Calculated properties

Task: estimate the r2SCAN result for PtGa [Pm-3m].
Answer: volume 14.9 Å³ per atom

Q: What does HSE06+D3(BJ) give for C5H9NO3S [#1] (under an applied pressure of 3 GPa)?
A: The volume is 8.0 Å³ per atom.
In the lab, C5H9NO3S (P1) at ambient pressure shows a volume of 9.70 Å³/atom (298 K, diffraction).